monoclinic ordered Ge0.25Si0.75 (space group #10) by DFT-PBEsol (remark: without LO-TO splitting) -> highest zone-center phonon frequency 494 cm⁻¹ [measured: Ge0.25Si0.75 (diamond-type random alloy, Fd-3m): highest zone-centre phonon 502 cm⁻¹ (film, 300 K, Raman scattering)]